DFT results

- Pb₂FeNbO₆ [Amm2, No. 38], Oᵢ⁰ defect, 30-atom cell: HSE06 (remark: not the ground state; doubtful: the run may have ended in a false, metastable or unconverged electronic or spin state) density of states within about 0.4 eV of the Fermi level 0.180 states/eV per atom, spin polarisation near the Fermi level 21.23 %, net spin moment of the cell 13.44 μB, largest spin moment on one atom 3.861 μB
- aluminum tetraoxycarbide [Cmc2₁, No. 36], Pb_Al defect (site 3 of 3), 6.25% Pb: DD-r²SCANH (remark: doubtful) calculated widest gap near the Fermi level 3.206 eV
- Ge4C [R-3m], (11-20) surface, 3.7 Å film: HSE06 work function 4.87 eV
- ZrSn3Se8 [P2/m], In substituting for Sn (site 1 of 2), 1 in 9: rVV10 density of states within about 0.4 eV of the Fermi level 0.411 states/eV per atom
- Rh2NiAl4 [R-3m], (0001) surface, 6.7 Å film: PBEsol+DMFT largest lasting moment of a d shell in the paramagnet 0.036 μB, largest instantaneous moment of a d shell 1.082 μB, mass enhancement of the quasiparticles 1.054
- Zn3SnSe4 [I-42m]: HSE06 calculated band gap 1.22 eV
- TaNiP [Pnma, No. 62]: PBEsol volume 12.6 Å³/atom
- Mg2VI6 [P-31m], sheet, 1 layer: rVV10 largest spin moment on one atom 2.724 μB
- Pd₂Te₃ [R3̄, No. 148], Nᵢ⁰ defect, 40-atom cell: r²SCAN density of states within about 0.4 eV of the Fermi level 0.474 states/eV per atom
- (110)-oriented Ir₅Rh surface [Amm2, No. 38], 3.5 Å film: r²SCAN density of states within about 0.2 eV of the Fermi level 1.357 states/eV per atom
- BaAu₂InSn [P4/nmm, No. 129]: PBEsol lowest optical phonon at the zone centre (negative if imaginary) -29.30 cm⁻¹
- Ga₆Al₂P₇Sb [P1, No. 1], In_Al defect (next to 2 P and 2 Sb), 1 in 4: HSE06 calculated widest gap near the Fermi level 1.228 eV, calculated gap between filled and empty levels 1.228 eV
- Nb₂WMoSi₈ [Cmm2, No. 35], Hᵢ⁰ defect, 36-atom cell: HSE06 density of states within about 0.4 eV of the Fermi level 0.213 states/eV per atom
- MnP-type PdSi [Pnma], Ga substituting for Pd, 1 in 16: HSE06 (remark: doubtful: it includes the strain energy of another functional's geometry) substitution energy 2.83 eV
- Hg2ZnS3 [Cmc21], (010) surface, 10.5 Å film: r²SCAN+D3(BJ)+SOC electron affinity 4.66 eV
- pentatungsten trisilicide [C2/c, No. 15], Bi_W defect (15-fold site), 1 in 20: HSE06 density of states within about 0.4 eV of the Fermi level 0.421 states/eV per atom
- Ir4Ni5 [I4/mmm], (110) surface, 22.0 Å film: r²SCAN+rVV10 work function 5.33 eV
- Zn₃Ta₂O₈ [C2/c, No. 15]: HSE06 calculated widest gap near the Fermi level 5.419 eV, calculated gap between filled and empty levels 5.419 eV [measured: band gap 4.5 eV (powder, UV-Vis diffuse reflectance)]
- MgCu₂SiSTe₃ [Cm, No. 8], Sb_Te defect (site 1 of 2), 1 in 12: PBEsol substitution energy 1.09 eV
- ZrBrCl [P2₁/m, No. 11], sheet, 2 layers: rVV10 calculated smallest direct gap 0.447 eV
- Ca₄Cu [Pm3̄m, No. 221], Au_Cu defect, 1 in 8: r²SCAN lattice constant a 5.714 Å, mean distance from the doped site to its 6 nearest neighbours 2.890 Å, change in volume per atom 0.609 %
- Cd4Hg2Se5Te [P3m1], neutral Te vacancy, 48-atom cell: r²SCAN mean outward shift of the defect site's first shell of neighbours -0.316 Å, largest shift of a host atom 0.653 Å
- (010)-oriented RhNi₃Si₂ surface [Pmc2₁, No. 26], 6.9 Å film: HSE06 calculated band gap 0.00 eV
- Zr₂NbAg [P4/mmm, No. 123]: PBEsol volume 19.6 Å³/atom